According to MS2, CGeSiSn (space group P3m1) (under an applied pressure of 15 GPa) has a theoretical band-gap energy of 0.00 eV. According to PET-OMat-S (machine-learned potential), AgCuIn2Te4 (space group I-42m) ((001) plane strained biaxially by +2%) has an atomic volume of 33.5 Å³/atom. At the HSE level, CaSb2 (space group P21/m) shows a ΔE_f of -0.68 eV/atom. According to r²SCAN, AgF2H (space group P63/mmc) (strained +4.5% in shear between [1-100] and [0001]) has an average distance from each atom to its closest neighbor of 1.465 Å, a distance from hydrogen to the closest atom in its first coordination shell of 1.135 Å and a maximum distance from H to its first-shell neighbors of 1.135 Å. According to r²SCAN, Cd2Cl2F4InTl (space group I4mm) (under an applied pressure of 2 GPa) has an a of 6.209 Å, a cell length c of 10.51 Å, a density of 5.665 g cm⁻³, an average distance from each atom to its closest neighbor of 2.388 Å, a distance from cadmium to the closest atom in its first coordination shell of 2.219 Å and a maximum distance from Cd to its first-shell neighbors of 2.505 Å. According to vdW-DF3-opt1, Hf3NZr (space group Pm-3m) (remark: without LO-TO splitting) has a maximum zone-center phonon frequency (no LO-TO splitting) of 497 cm⁻¹. According to r2SCAN+SOC, CuGaLu (space group P63/mmc) has a mean density of states in a window of roughly ±0.2 eV centred on E_F of 0.449 states/eV per atom. According to HSE, InGaAs2 (space group Pmm2) has a mean density of states in a window of roughly ±0.2 eV centred on E_F of 0.310 states/eV per atom. At the GGA-PBEsol level, CuFr5O2Se (space group P4/mmm) shows a ΔE_f of -0.97 eV/atom. According to r²SCAN, AsNaO4Zn (space group I-4) (+2% uniaxial deformation along [100]) (remark: without LO-TO splitting) has a maximum zone-center phonon frequency (no LO-TO splitting) of 836 cm⁻¹. At the r²SCAN level, PbSi3CGe3 (space group Amm2) shows a mean density of states in a window of roughly ±0.2 eV centred on E_F of 0.235 states/eV per atom. According to N12, MnO2Se2Sr2Zn (space group Cm) has a ΔE_f of -1.62 eV/atom. At the GGA-PBEsol level, As4Ba3P2Sr3 (space group P-62m) shows a ΔE_f of -1.07 eV/atom. At the r²SCAN level, Ge2O8TiZr (space group Immm) shows a min. optical phonon freq. at Γ (imag. as negative) of 72.83 cm⁻¹, a mean κ_lat (T = 300 K) of 9.680 W m-1 K-1 and a Tr(κ_L)/3 at 300 K with zero isotopic mass variance of 9.799 W m-1 K-1. At the rVV10 level, S2Sn2Te (space group C2/m) shows an average distance from Te to its 3 nearest neighbors of 2.979 Å and an average distance from S to its 3 nearest neighbors of 2.787 Å. At the r²SCAN level, BrCIN2Sr2 (space group Cm) (fixed Ba2CN2BrI cell) shows a static k value of 9.9. At the PET-OMat-S (machine-learned potential) level, Sc4PAsBi2 (space group P2/m) shows a min. optical phonon freq. at Γ (imag. as negative) of 66.54 cm⁻¹. At the r2SCAN+SOC level, L10 FePt (space group P4/mmm) shows a magnetization M of 1.77 μB per atom. Experiment gives it a net moment of 1.7 μB/atom. According to GGA-PBEsol, In2O3 (space group Pbcn) ((010) plane strained biaxially by +3%) has a min. optical phonon freq. at Γ (imag. as negative) of 88.23 cm⁻¹. At the MACE-MPA-0+D3(BJ) (machine-learned potential) level, TeCl3 (space group Cm) (at 2 GPa) (remark: without LO-TO splitting) shows a maximum zone-center phonon frequency (no LO-TO splitting) of 300 cm⁻¹. At the r²SCAN level, Hf2NbTiN2 (space group Amm2) shows a density of 10.29 g cm⁻³, an average distance from each atom to its closest neighbor of 2.131 Å, an a of 3.163 Å, a lattice constant b of 7.531 Å, a cell length c of 7.124 Å and an average Nb-site bond length (3 nearest neighbors) of 2.191 Å. According to TM, Ca3Hf2O9Pb (space group P-3m1) has a ΔE_f of -2.77 eV/atom. At the DFT-LDA level, ordered TiSe1.5Te0.5 (space group P-6m2) shows an atomic volume of 21.6 Å³/atom. At the SevenNet-l3i5 (machine-learned potential) level, Al2NbSe8Ta (space group Immm) (remark: without LO-TO splitting) shows a maximum zone-center phonon frequency (no LO-TO splitting) of 377 cm⁻¹.